DFT results

TcAs4 (space group C2/c) by HSE06 => net spin moment 0.00 μB per atom
Li₂V₃O₅ (space group P4₁) by r²SCAN+U => density 4.54 g/cm³, energy above the convex hull of competing phases 0 meV atom⁻¹
BaTi₂Bi₂ (space group I4/mmm) by r2SCAN => largest site-resolved magnetic moment 1.44 Bohr magnetons, volume magnetization μ0M 0.00 T, magnitude of the spin polarization at the Fermi level 0.00 %, energetic preference for ferromagnetism over the lowest-lying alternative ordering -29 meV per magnetic atom
LaCo₂As₃ (space group C2/c) by r²SCAN+rVV10 (remark: the magnetic order is undecided) => largest site-resolved magnetic moment 0.98 Bohr magnetons, volume magnetization μ0M 0.13 T, magnitude of the spin polarization at the Fermi level 5 %, energetic preference for ferromagnetism over the lowest-lying alternative ordering 1 meV per magnetic atom
Rb₄Ti₂NH₂OF₁₅ (space group P1) by derived from DFT (r²SCAN) => band gap of the r2SCAN starting point for G0W0 3.29 eV
α-perfluoromethane (space group C2/c) by optB86b-vdW => enthalpy of formation -1.93 eV per atom
Cs3Na2Tl4Sn2 (space group Immm) by r2SCAN => volume 37.2 Å^3/atom
Cu₆InO₈ (space group Fm-3m) by r²SCAN+U => density 5.37 g/cm³, energy above the convex hull of competing phases 45 meV atom⁻¹
Ni9N (space group C2/m) by r2SCAN => volume 10.2 Å^3/atom
LaPd₆Si₃ (space group P2₁/m) by r2SCAN => enthalpy of formation -0.80 eV per atom
Bi₂SnTe₅ (space group P-3m1) by PET-MAD, harmonic, on a structure that the potential relaxed and DFT didn't => minimum optical mode frequency at Γ from a machine-learning force field (MLFF, imaginary modes negative) 9 cm⁻¹, maximum phonon frequency at Γ from a machine-learned interatomic potential (no NAC) 180 cm⁻¹, lowest vibrational wavenumber among modes that double the unit cell (machine-learned force field, negative when imaginary) 5 cm⁻¹, frequency of the most unstable phonon mode with a machine-learned interatomic potential (negative, or 0 if all modes are stable) 0 cm⁻¹, highest phonon frequency from a machine-learned interatomic potential 180 cm⁻¹, average phonon frequency from a machine-learning interatomic potential 80 cm⁻¹
Si3PCl (space group C2/m) by HSE06 => calculated energy band gap 1.27 eV
Mg₃TaO₅ (space group Cm) by r2SCAN => net spin moment 0.00 μB per atom
CrTeI (space group F-43m) by r²SCAN+rVV10 => K0 28 GPa
(210) β-W-type Nb₃In surface by r2SCAN => electron work function 4.10 eV
ordered Ag₂FeIn₀.₅Al₀.₅O₄ (space group C2/m) by r2SCAN => K0 147 GPa
Tl₂Fe₂Cl₇ (space group Imma) by r²SCAN+U+rVV10 => density 4.50 g/cm³, energy above the convex hull of competing phases 45 meV atom⁻¹
Mn₃CoSi₄ (space group R3) by r2SCAN => density 6.07 g/cm³, atomization energy per atom 4.47 eV per atom, DOS at the Fermi level 0.366 per eV per atom
monoclinic WO2 (space group P21/c) by r²SCAN+U => enthalpy of formation -1.95 eV per atom [expt.: formation enthalpy = -589.5 kJ/mol, or -2.037 eV/atom (298.15 K)]
Mn₂CuZn (space group P4mm) by r2SCAN => K0 102 GPa
rutile manganous fluoride (space group P4₂/mnm) by r²SCAN+U fit to orders => magnon bandwidth W from a fit to the energies of magnetic configurations 9 meV, Curie–Weiss temperature ΘCW from exchange parameters fitted to magnetic orderings -65 K, magnon speed from a fit to the energies of magnetic configurations 2.6 km s⁻¹, mean-field Néel temperature T_N from energy mapping 77 K [expt.: Curie-Weiss temperature = -97 K (fitted from 200 to 300 K, from the magnetic susceptibility)]
MgB3N3Se (space group P-3) by r2SCAN => volume 13.8 Å^3/atom
Ni3AlSn (space group P-3m1) by r2SCAN => enthalpy of formation -0.36 eV per atom
Mg2Mo3O8 (space group P63mc) by r²SCANh => enthalpy of formation -2.42 eV per atom